DFT results

Within HSE, Cs3Sc2Sb3 [P-62m] is found to have a computed E_g^dir of 1.02 eV.
EuIr4In2Ge4 [I-42m] was studied in r²SCAN, where its calculated density equals 11.40 g/cm³, its signed distance to the hull of all other phases (positive above) equals -44 meV atom⁻¹ and its E_coh equals 5.20 eV atom⁻¹.
CuBr2 [Pbca] was studied in r2SCAN+rVV10, where its magnetic moment per atom equals 0.00 μ_B/atom.
SrCu2O3 [Cmmm] was studied in r2SCAN linear response, mean field, where its T_N^MFA (linear response) equals 479 K.
Within diffusion Monte Carlo on cohesion (with LDA's fixed nodes, against r2SCAN+rVV10), SrAlSiH [P3m1] is found to have a cohesive energy correction ΔE_coh from diffusion quantum Monte Carlo of -0.24 eV atom⁻¹.
La3CuSnS7 [P63] was studied in r2SCANh, where its magnetic moment per atom equals 0.00 μ_B/atom.
Within GGA-PBE, CrSi2 [P6422] is found to have a bulk modulus K of 196 GPa. In experiments on it, the bulk modulus is 172 GPa (single crystal).
Within HSE, Ac2HAsO2 [P3m1] is found to have a computed E_g^dir of 1.41 eV.
Within an optimally tuned hybrid (PBE-based, with a spin-orbit correction), KCu3S2 [C2/m] is found to have a computed E_g^dir − E_g (optimally tuned hybrid) of 0.08 eV.
K2UTcO6 [P4/mbm] was studied in r²SCAN, where its volume equals 13.5 Å^3/atom.
Cs2ThF6 [P-3] was studied in HSE, where its computed bandgap equals 8.57 eV.
Within r2SCAN+D4, NH4PCl4 [P21] is found to have an E_f of -0.73 eV atom⁻¹.
Na2ZnCl4 [I-42m] was studied in HSE, where its computed bandgap equals 6.01 eV.
NiRuF7 [Imma] was studied in r2SCAN+U, where its maximum atomic magnetic moment μ_max equals 1.71 Bohr magnetons, its μ_0M equals 0.09 T and its E(lowest non-FM order) − E(FM) equals -16 meV per magnetic atom.
CoMn(BO3)2 [R-3] was studied in r2SCAN+U, where its volume equals 8.7 Å^3/atom.
Within HSE, KBiPt2O6 [C2/m] is found to have a computed bandgap of 1.59 eV.
Within HSE, ilmenite-type ZnSiO3 [R-3] is found to have a computed E_g^dir of 6.15 eV, a calculated density of 5.23 g/cm³ and a signed distance to the hull of all other phases (positive above) of 142 meV atom⁻¹. As measured, it has a density of 5.253 g/cm³ (ilmenite, X-ray density, powder X-ray diffraction).
Within r2SCAN+U, Ni5Mn2O8 [Immm] is found to have a volume of 9.9 Å^3/atom.
Gd2LuPt2 [R-3] was studied in r²SCAN, where its E_f equals -1.12 eV atom⁻¹.
Ni3Pt4O8 [P-1] was studied in r2SCAN+U (remark: the magnetic order is undecided), where its maximum atomic magnetic moment μ_max equals 1.67 Bohr magnetons, its μ_0M equals 0.27 T, its magnitude of the spin polarization at the Fermi level equals 36 % and its E(lowest non-FM order) − E(FM) equals 3 meV per magnetic atom.
Ti2NbMo [F-43m] was studied in GGA-PBE, where its volume equals 16.8 Å^3/atom.
K3Au3As2 [R-3m] was studied in HSE, where its computed bandgap equals 1.39 eV.
PrBeAl2 [Cmcm] was studied in r²SCAN, where its shear modulus G equals 22.7 GPa and its E-modulus equals 61.9 GPa.
Ho5O5Br3Cl2 [R-3m] was studied in r2SCAN+rVV10 (remark: 4f moments left out), where its magnetic moment per atom equals 0.00 μ_B/atom.
Within G₀W₀@r2SCAN, Cs2Se2 [Pbam] is found to have a computed minimum direct gap minus fundamental gap from G0W0, excluding exciton binding of 0.07 eV.
Within r²SCAN, NaRh6AlSi3 [P-6m2] is found to have a bulk modulus K of 188 GPa.
Within GGA-PBE, CsSm2CuSe4 [Cmcm] is found to have a calculated density of 5.85 g/cm³ and a signed distance to the hull of all other phases (positive above) of -9 meV atom⁻¹.
MnRh2Zn [Fm-3m] was studied in r²SCAN, where its shear modulus G equals 83.3 GPa and its E-modulus equals 218 GPa.
Cu3ScGeSe4 [P-43m] was studied in r²SCAN, where its volume equals 23.1 Å^3/atom.
Within GGA-PBE, cryolite-type Na3GdCl6 is found to have an E_f of -2.04 eV atom⁻¹.
Within r²SCAN, RuBeGe [Pnma] is found to have a calculated density of 8.10 g/cm³, an E_coh of 4.92 eV atom⁻¹ and a density of states at the Fermi level of 0.09 per eV per atom.
K3Au5Pb [Imma] was studied in r²SCAN, where its calculated density equals 9.11 g/cm³, its signed distance to the hull of all other phases (positive above) equals -27 meV atom⁻¹, its E_coh equals 2.86 eV atom⁻¹ and its density of states at the Fermi level equals 0.20 per eV per atom.